{"formula": "Ba₂ZrTiO₆", "sg": "#123", "case": "at p = 2.5 GPa", "xc": "PBE", "calculated band gap [eV]": 1.79, "observed": "Ba2ZrTiO6 (alloy, Pm-3m) at ambient pressure: band gap = 3.3 eV (diffuse reflectance)"}
{"formula": "MoCSi", "sg": "#107", "case": "ε_biax = -1.6% in the (001) plane", "xc": "PBEsol", "remark": "without LO-TO splitting", "highest phonon wavenumber at q = 0 (without LO–TO splitting) [cm^-1]": 497}
{"formula": "RuIr", "sg": "#123", "case": "sheared by +1.5% between the [001] and [110] axes", "xc": "PBEsol", "density of states within about 0.2 eV of the Fermi energy [states/eV per atom]": 0.885, "mean Fermi speed [10⁵ m/s]": 6.937, "strain energy per atom [meV/atom]": 2.950, "tangential stress [GPa]": 4.561}
{"formula": "CoFePBr", "case": "atomically thin sheet", "xc": "PBE", "density of states within about 0.2 eV of the Fermi energy [states/eV per atom]": 0.645}
{"formula": "HfSiO4", "sg": "P-421m", "xc": "MACE-MPA-0 (machine-learned potential)", "cell volume per atom [Å³ per atom]": 10.1, "observed": "HfSiO4 (I41/amd): volume = 10.73 Å³/atom (diffraction)"}
{"formula": "Zn₅Pb", "sg": "#155", "xc": "LDA", "density of states within about 0.2 eV of the Fermi energy [states/eV per atom]": 0.272}
{"formula": "Re₃S₄Cl", "sg": "#2", "case": "ε_biax = +1.5% in the (001) plane", "xc": "PBE+D3(BJ)", "longest center-to-vertex distance in the Re coordination polyhedron [Å]": 2.646, "strain perpendicular to the (001) plane [%]": -1.247}
{"formula": "TiAl", "sg": "#187", "case": "+1.6% biaxial strain parallel to (112̄0), zero out-of-plane strain", "xc": "PBEsol", "density of states within about 0.2 eV of the Fermi energy [states/eV per atom]": 1.285, "mean Fermi speed [10⁵ m/s]": 2.887, "strain energy per atom [meV/atom]": 6.218, "average in-plane normal stress (+ tensile, − compressive) [GPa]": 3.777}